Simulation summary

Formula, Symmetry, System, experimental value, Method, Remark, Result
Sc4Pd2AgGa, R-3m, "neutral Sc-on-Pd antisite, 32-atom cell", -, r²SCAN, -, average DOS within approximately ±0.4 eV of the Fermi level 0.738 states/eV per atom
Ga2Al3N5, Imm2, "Cd_Al defect (site 2 of 2), site fraction 1/15", -, GGA-PBEsol, -, ΔE_sub 5.79 eV
Au4Cu, C2/m, "neutral Au_Cu defect, 30-atom cell, Au-rich growth conditions", -, HSE06, doubtful: it includes the strain energy of another functional's geometry, formation energy 0.17 eV
CdIn2GeO6, R3, "neutral In-on-Ge antisite, 40-atom cell", -, HLE17, -, total spin moment per cell 0.999 Bohr magnetons; maximum site-projected spin moment 0.100 Bohr magnetons
Y2Co5Ni5, Pmmm, -, -, HISS, "doubtful: the cells may be in different spin or electronic states, so their differences needn't come from the stated change", average DOS within approximately ±0.4 eV of the Fermi level 0.240 states/eV per atom; electron spin polarization in an energy window around EF 11.88 %; maximum site-projected spin moment 2.245 Bohr magnetons
MgCd2SeTe2, Imm2, "Ga substituting for Cd (next to 2 Se and 2 Te), 1 in 10", -, HSE06, -, ΔE_sub 1.35 eV
HgBi2, P-3m1, "(10-10) surface plane, slab thickness = 3.9 Å", -, PET-MAD-S 1.6 (machine-learned potential), -, E_surf 0.33 J/m²
GaAlO3, Cm, "neutral V_Al defect (site 3 of 3), cell size N_atoms = 30", "GaAlO3 (alloy, R-3c): band gap 6.45 eV (film, XPS energy-loss onset)", HISS, -, theoretical largest gap near EF 2.634 eV; theoretical energy gap between occupied and unoccupied states 2.389 eV; total spin moment per cell 3 Bohr magnetons; maximum site-projected spin moment 0.764 Bohr magnetons
MgZrRh, P4/nmm, "(100) surface, 13.0 Å film", -, r2SCAN+D3(BJ)-ATM, -, average DOS within approximately ±0.2 eV of the Fermi level 0.594 states/eV per atom
Ta4Nb3W3, Amm2, -, -, PET-MAD-S 1.6 (machine-learned potential), -, incompressibility 150 GPa
CsRb4I5, Immm, "(100) surface plane, slab thickness = 7.8 Å", -, HSE06, -, theoretical electronic band gap 4.10 eV
IrAu2Zn5, I4/mmm, -, -, r2SCAN+SOC, -, theoretical electronic band gap 0.00 eV
MgLa3In12, P4/mmm, "Sr substituting for La (site 1 of 2), 1 in 6", -, GGA-PBEsol, -, ΔE_sub 0.81 eV
HgSnBi2, Fm-3m, "Ga_Sn defect, site fraction 1/8", -, HISS, -, average DOS within approximately ±0.4 eV of the Fermi level 0.526 states/eV per atom
GeSi5, P21/m, "(010) surface plane, H-terminated 7.7 Å slab", -, BEEF-vdW, -, theoretical smallest valence-to-conduction band gap at the same k-point 1.413 eV
TaTi5WCo5, Imm2, -, -, MACE-MPA-0 (machine-learned potential), -, formation energy from the elements -0.29 eV atom⁻¹